First-principles data

- orthorhombic TaVN2 (Pmm2): r2SCAN E_f -1.3 eV per atom
- rhombohedral ordered MgS0.6Se0.4 (R3m): PBE electron band mass 0.23 m_e
- rhombohedral MgZnZr2O6 (R3): PBE (remark: doubtful) E_f -2.8 eV per atom
- trigonal ordered In0.5Al0.5Sb (P3m1): PBE cell length a 4.531 Å, unit-cell parameter c 7.467 Å, mass per unit volume 4.819 g/cm^3, average distance from each atom to its closest neighbor 2.744 Å, d_min(Al–first shell) 2.703 Å, longest Al bond length in the first coordination shell 2.747 Å
- orthorhombic MgAl2ZrO6 (Imm2): MACE-MPA-0 (machine-learned potential) average volume per atom 10 A^3/atom
- cubic lead iron tantalate (Pb2FeTaO6) (Fm-3m), FM state: revTPSS magnetic moment 0.5 Bohr magnetons per atom
- tetragonal SrGdCuO4 (I4mm): MACE-MPA-0 (machine-learned potential) E_f -2.3 eV per atom
- HfCoNiSi2 (Cccm): r2SCAN calculated E_gap 0.0 eV
- monoclinic MgZn2 (C2/c): LDA (remark: doubtful: it includes the strain energy of another functional's geometry) E_f 0.0 eV per atom; vs lab value: MgZn2 (P63/mmc): formation enthalpy -41.4 kJ/mol (298 K, acid solution calorimetry)
- hexagonal ordered W0.5Mo0.5Se2 (P-6m2), +1.6% isotropic strain within the (0001) plane: rev-vdW-DF2 calculated E_gap 0.8 eV; vs lab value: W0.5Mo0.5Se2 (monolayer, P63/mmc): optical gap 1.63 eV (monolayer, 12 K, photoluminescence)
- rhombohedral ordered Mg0.5Zn0.5O (R3m): PBEsol average volume per atom 12 A^3/atom
- monoclinic aluminum tantalate (AlTaO4) (C2/m), -1% isotropic strain within the (001) plane: HSE06@PBE calculated direct gap Eg,dir 6.363 eV
- rhombohedral HfAlC2 (R-3m), +1% isotropic strain within the (0001) plane: PBE cell length a 3.263 Å, unit-cell parameter c 14.93 Å, mass per unit volume 8.307 g/cm^3, average distance from each atom to its closest neighbor 2.245 Å, d_min(Al–first shell) 2.233 Å, longest Al bond length in the first coordination shell 2.233 Å
- hexagonal ordered Sr0.5Ca0.5O (P-6m2): rigid-ion Morse (force field) average volume per atom 15 A^3/atom
- InGaPAs (P-4m2), +0.75% biaxial strain in the (001) plane: LAK harmonic mean of the directional hole effective masses 0.157 m_e, E_strain 1.034 meV atom⁻¹, average in-plane stress (tensile positive) 0.879 GPa
- Ga2AlPAs2 (P3m1), +1.2% uniaxial strain along [0001]: PBE (remark: doubtful) orientationally averaged electronic relative permittivity εr,∞ 11.64
- trigonal NbMoS4 (P-3m1), -0.8% isotropic strain within the (0001) plane: r²SCAN+D3(BJ) average volume per atom 18 A^3/atom
- monoclinic Mn2W2O7 (C2/m): PBE+U cell length a 12.16 Å, cell parameter along the b axis 3.880 Å, unit-cell parameter c 6.470 Å, conventional unit cell angle β 91.40 degrees
- Co2HfGa2 (I4/mmm), +2% uniaxial strain along [001]: PBEsol average volume per atom 14 A^3/atom
- orthorhombic TaTiW2 (Pmmm): PET-MAD-S 1.6 (machine-learned potential) E_f -0.1 eV per atom
- NaLiTa2O6 (Cmmm): SevenNet-l3i5 (machine-learned potential) bulk modulus 138 GPa
- trigonal Al4TeSeS2 (P3m1), +1.5% isotropic strain within the (0001) plane: r²SCAN+D3(BJ) average volume per atom 25 A^3/atom
- hexagonal Al2NP (P-6m2): B3PW91 calculated direct gap Eg,dir 2.418 eV
- η-AuSn4 (Ccce), -3.6% biaxial strain in the (100) plane: PET-MAD-S 1.6 (machine-learned potential) E_strain 18.60 meV atom⁻¹, average in-plane stress (tensile positive) -3.321 GPa